Simulation summary

When tetragonal CoRhAl2 (space group P4/mmm, No. 123) is calculated with DFT-LDA, the density of states within about 0.2 eV of the Fermi level is 0.342 states/eV per atom and the mean Fermi velocity is 4.003 10⁵ m/s. When B20 CoSi (space group P213) is calculated with AM05, the volume is 11 Å³/atom. When rock-salt ZrC (space group Fm-3m, No. 225) is calculated with revPBE, the volume is 13 Å³/atom. As measured, it has a volume of 12.98 Å³/atom (298 K, diffraction). When tetragonal Sr2PVO6 (space group I4/mmm, No. 139) is calculated with PBE+U, the volume is 11 Å³/atom. When orthorhombic Fe2CoNi5 (space group Pmmm, No. 47) ((100) plane strained biaxially by -2.4%, remaining dimensions unchanged) is calculated with DFT (PBE), the magnetic moment is 1.3 μB/atom. When TiSnTaS6 (space group P3m1) (-1% biaxial strain in the (0001) plane) is calculated with PBE+D3(BJ), the density of states within about 0.2 eV of the Fermi level is 0.255 states/eV per atom, the energy relative to the unstrained cell is 2.630 meV/atom and the mean in-plane stress, positive in tension is -1.914 GPa. When a sheet of HfZrVSe6 is calculated with DFT-LDA, the density of states within about 0.2 eV of the Fermi level is 0.543 states/eV per atom, the spin polarisation near the Fermi level is 85.52 % and the largest spin moment on one atom is 1.108 μB. When orthorhombic ordered Ta0.5Nb0.5B (space group Amm2, No. 38) is calculated with DFT (PBE), the theoretical band gap is 0.0 eV. When monoclinic ordered Ba0.5Sr0.5As2O6 (space group P2/m, No. 10) is calculated with DFT (PBE), the formation energy is -1.8 eV/atom. We ran HSE06@PBE on Si3CO8 (space group C2/m) (at 12 GPa) and found that its theoretical smallest direct gap is 5.050 eV. We ran DFT (PBEsol) on cubic CuPtMn2 (space group F-43m, No. 216) (remark: not the ground state) and found that its mean Fermi velocity is 2.285 10⁵ m/s and its largest spin moment on one atom is 3.380 μB. We ran rev-vdW-DF2 on rhombohedral Ge3Ga2Se6 (space group R3m, No. 160) and found that its density of states within about 0.4 eV of the Fermi level is 0.215 states/eV per atom.